We ran DFT-PBE on Si5Sn [Amm2, No. 38] and found that its formation energy is 0.10 eV/atom.
We ran PBE+D3(BJ) on OZn and found that its computed smallest direct gap is 0.749 eV. In the lab, it shows a band gap of 3.4 eV.
When Al5InN6 [Cm, No. 8] (uniaxial strain ∥ [100]: -0.5%) is calculated with DFT-PBEsol (remark: doubtful), the hole mass (harmonic mean over directions) is 0.898 m_e.
When a two-dimensional crystal of LuS2Se2Ta is calculated with RPBE (remark: doubtful: so small a gap may close between the k-points), the computed band gap is 0.02 eV.
When a sheet of InGaSSe (+0.75% biaxial strain in its plane) is calculated with DFT-PBEsol, the lowest optical phonon at the zone centre (negative if imaginary) is 50.22 cm⁻¹.
We ran DFT-PBE on Al2PtRh [P4/mmm, No. 123] and found that its formation energy is -1.00 eV/atom.
We ran DFT (LDA) on AlAsGa3N2P [Cm, No. 8] (+1.5% (010) biaxial strain, out-of-plane dimension fixed) and found that its mean distance to the nearest neighbour is 2.088 Å, its shortest distance from N to its first shell of neighbours is 1.956 Å and its longest distance from N to its first shell of neighbours is 2.067 Å.
We ran DFT-PBEsol on S3SnZn2 [P-3m1, No. 164] and found that its bulk modulus is 82 GPa.
When ZrRuP [Pnma] (-0.5% uniaxial strain along [001]) is calculated with DFT-r2SCAN, the longest distance from P to its first shell of neighbours is 2.765 Å and the mean transverse strain is 0.159 %.
When CdMgSSe [Pmm2, No. 25] ((001)-plane biaxial strain: -2%) is calculated with DFT-PBE, the computed band gap is 1.68 eV.
When HgCd3S3Se [P3m1] is calculated with DFT-PBE, the elastic constant C13 is 33.99 GPa, the elastic constant C33 is 83.05 GPa and the elastic constant C44 is 13.75 GPa.
When NbRu3TaTi [Pmm2, No. 25] ((001)-plane biaxial strain: -1.5%) is calculated with DFT-PBEsol, the volume is 14.9 Å³/atom.
When RbF [Fm-3m] is calculated with GW (G₀W₀@PBE), the computed smallest direct gap is 9.539 eV. As measured, it has a band gap of 10.3 eV (NaCl structure).
When a sheet of Hf2ZrS3Se3 (+2% uniaxial strain along a shortest lattice vector, other dimensions held) is calculated with DFT-PBEsol, the computed smallest direct gap is 0.889 eV.
When N6Ti5Zr [C2/m, No. 12] is calculated with revTPSS, the computed band gap is 0.00 eV.
When rhombohedral Sb [R-3m, No. 166] is calculated with PET-OMAD-S (machine-learned potential), the shear modulus (Hill average) is 25.08 GPa, the Young's modulus (Hill average) is 61.80 GPa, the elastic constant C11 is 82.66 GPa, the elastic constant C12 is 25.00 GPa, the elastic constant C13 is 23.49 GPa and the elastic constant C33 is 48.48 GPa. When it is measured, the shear modulus is 20.6 GPa, the Young's modulus is 77.9 GPa (298 K), the C11 is 99.4 GPa (295 K, quoted from Pace et al.), the C12 is 34.5 GPa (single crystal, 295 K), the C13 is 26.4 GPa (single crystal, 298 K) and the C33 is 44.8 GPa (trigonal, single crystal, 298 K).